LaHfNi₂Ge₂ (P3̄m1) (lattice fixed to that of LaTiNi₂Ge₂) was studied in HSE06, where its density of states within about 0.2 eV of the Fermi level equals 0.338 states/eV per atom. Within HSE06, fluorite-type CoSi₂ (+3% biaxial strain in (110), no Poisson relaxation) is found to have a density of states within about 0.2 eV of the Fermi level of 0.282 states/eV per atom and a mean Fermi velocity of 9.143 10⁵ m/s. Ti₂AlN (R3̄m) was studied in HSE06, where its density of states within about 0.2 eV of the Fermi level equals 0.300 states/eV per atom and its mean Fermi velocity equals 4.379 10⁵ m/s. Rh₂CdCu₃ (Cmmm) (lattice fixed to that of Rh₂CdZn₃) was studied in r²SCAN+D3(BJ), where its density of states within about 0.2 eV of the Fermi level equals 1.020 states/eV per atom. Ti₃VSi₂ (Cmmm) was studied in r2SCAN, where its density of states within about 0.2 eV of the Fermi level equals 0.714 states/eV per atom, its Drude plasma energy (mean over directions) equals 3.395 eV and its resistivity times mean free path, ρλ (mean over directions) equals 13.21 10⁻¹⁶ Ω m². Co2FeSi (Fm-3m) (-3.6% uniaxial strain along [001]) was studied in r2SCAN, where its density of states within about 0.2 eV of the Fermi level equals 0.209 states/eV per atom, its mean Fermi velocity equals 7.815 10⁵ m/s, its largest spin moment on one atom equals 3.115 μB, its energy relative to the unstrained cell equals 11.24 meV/atom and its uniaxial stress, positive in tension equals -9.347 GPa. When unstrained Co2FeSi (L2_1 full Heusler, Fm-3m) is measured, the ordered moment is 2.6 μB (for Fe, 300 K, XMCD at L2). Nb₄Rh (I4/m) was studied in r²SCAN+SOC, where its density of states within about 0.2 eV of the Fermi level equals 0.679 states/eV per atom. Within AM05, BaAu₃Si (I4mm) is found to have a density of states within about 0.2 eV of the Fermi level of 0.398 states/eV per atom. Pd4Ag3 (I4/mmm) (on the lattice of Au4Ag3) was studied in LDA, where its density of states within about 0.2 eV of the Fermi level equals 1.032 states/eV per atom. Within rev-vdW-DF2, Zr₄C₃N (Pm3̄m) is found to have a density of states within about 0.2 eV of the Fermi level of 0.207 states/eV per atom. ZrCu2Hg (Fm-3m) was studied in HSE06, where its density of states within about 0.2 eV of the Fermi level equals 0.264 states/eV per atom and its mean Fermi velocity equals 6.948 10⁵ m/s. B2 CoHf (Pm3̄m) was studied in r2SCAN (remark: not the ground state), where its density of states within about 0.2 eV of the Fermi level equals 0.385 states/eV per atom, its mean Fermi velocity equals 5.727 10⁵ m/s, its spin polarisation near the Fermi level equals 63.71 % and its largest spin moment on one atom equals 1.425 μB. HfNb₅ (Cmmm) was studied in HSE06, where its density of states within about 0.2 eV of the Fermi level equals 1.206 states/eV per atom, its shear modulus (Hill average) equals 27.59 GPa, its Young's modulus (Hill average) equals 78.25 GPa, its Poisson's ratio (Hill average) equals 0.418, its longitudinal speed of sound in a polycrystal equals 4.516 km/s and its transverse speed of sound in a polycrystal equals 1.697 km/s. Within r2SCAN, Ba₂Zn₂SiAl (P6̄m2) is found to have a density of states within about 0.2 eV of the Fermi level of 0.523 states/eV per atom, a Drude plasma energy (mean over directions) of 3.285 eV, a Drude plasma energy (in the basal plane) of 4.011 eV, a Drude plasma energy (along c) of 0.441 eV, a resistivity times mean free path, ρλ (mean over directions) of 27.44 10⁻¹⁶ Ω m² and a resistivity times mean free path, ρλ (in the basal plane) of 18.63 10⁻¹⁶ Ω m². Within r²SCAN+SOC, Ta4V2C3 (P3m1) is found to have a density of states within about 0.2 eV of the Fermi level of 0.308 states/eV per atom. Within HSE06, TiO (P6̄2m) (-0.8% (101̄0) biaxial strain) is found to have a density of states within about 0.2 eV of the Fermi level of 0.060 states/eV per atom, an energy relative to the unstrained cell of 2.045 meV/atom and a mean in-plane stress, positive in tension of -4.089 GPa. Within r2SCAN, TaMo₈ (I4/mmm) (at 3 GPa) is found to have a density of states within about 0.2 eV of the Fermi level of 0.482 states/eV per atom. BaYPt₂ (P4/mmm) was studied in HSE06, where its density of states within about 0.2 eV of the Fermi level equals 0.349 states/eV per atom, its mean Fermi velocity equals 6.888 10⁵ m/s, its shear modulus (Hill average) equals 27.05 GPa, its Young's modulus (Hill average) equals 71.61 GPa, its elastic constant C11 equals 113.8 GPa and its elastic constant C12 equals 46.61 GPa. Within LDA, CaTi₂Ir₂ (I4/mmm) (at 7.5 GPa) is found to have a density of states within about 0.2 eV of the Fermi level of 0.804 states/eV per atom. Within PBEsol, HfPtPdZn (I4̄m2) is found to have a density of states within about 0.2 eV of the Fermi level of 0.331 states/eV per atom, a mean Fermi velocity of 2.598 10⁵ m/s, a shear modulus (Hill average) of 54.09 GPa, a Young's modulus (Hill average) of 148.1 GPa, an elastic constant C11 of 209.9 GPa and an elastic constant C12 of 171.1 GPa. SrCa₂Au₃ (P4/mmm) (lattice fixed to that of SrCa₂Zn₃) was studied in MS-B86bl, where its density of states within about 0.2 eV of the Fermi level equals 0.745 states/eV per atom. Ti3VC2Sb2 (P3m1) was studied in MS1, where its density of states within about 0.2 eV of the Fermi level equals 0.466 states/eV per atom. Within vdW-DF-C09, TiIr (Cmmm) (-1.5% biaxial strain in the (001) plane) is found to have a density of states within about 0.2 eV of the Fermi level of 0.770 states/eV per atom, a mean Fermi velocity of 3.786 10⁵ m/s, an energy relative to the unstrained cell of 9.726 meV/atom and a mean in-plane stress, positive in tension of -7.250 GPa. orthorhombic RuB₂ (+1% (010) biaxial strain) was studied in PBEsol, where its density of states within about 0.2 eV of the Fermi level equals 0.228 states/eV per atom, its energy relative to the unstrained cell equals 3.428 meV/atom and its mean in-plane stress, positive in tension equals 6.056 GPa. Ti₃Mn (Immm) was studied in vdW-DF2, where its density of states within about 0.2 eV of the Fermi level equals 1.009 states/eV per atom and its mean Fermi velocity equals 2.587 10⁵ m/s. Within r²SCAN+SOC, alpha-TiPd is found to have a density of states within about 0.2 eV of the Fermi level of 1.045 states/eV per atom and a mean Fermi velocity of 3.215 10⁵ m/s. CaPtPb₂O₆ (Cmmm) was studied in WC (remark: doubtful: the average over energy may be far from the value at the Fermi level itself, and can even change the other way), where its density of states within about 0.2 eV of the Fermi level equals 0.281 states/eV per atom. Within r2SCAN, SrLaAg₂Sb₂ (P3̄m1) (lattice fixed to that of SrLaPd₂Sb₂) is found to have a density of states within about 0.2 eV of the Fermi level of 0.341 states/eV per atom. Within rVV10, 1T-ZrTe₂ (+3% uniaxial strain parallel to [11̄00]) is found to have a density of states within about 0.2 eV of the Fermi level of 0.303 states/eV per atom, a mean Fermi velocity of 3.863 10⁵ m/s, an energy relative to the unstrained cell of 5.019 meV/atom and a uniaxial stress, positive in tension of 1.758 GPa. NiVP₂ (P6₃/mmc) was studied in vdW-DF2, where its density of states within about 0.2 eV of the Fermi level equals 0.605 states/eV per atom. Sr₂AgMg (Amm2) (lattice fixed to that of Sr₂AgZn) was studied in r2SCAN, where its density of states within about 0.2 eV of the Fermi level equals 0.711 states/eV per atom, its mean Fermi velocity equals 4.275 10⁵ m/s, its Drude plasma energy (mean over directions) equals 3.782 eV and its resistivity times mean free path, ρλ (mean over directions) equals 19.13 10⁻¹⁶ Ω m². Within LDA, TaReS₃Se (P3m1) is found to have a density of states within about 0.2 eV of the Fermi level of 0.736 states/eV per atom.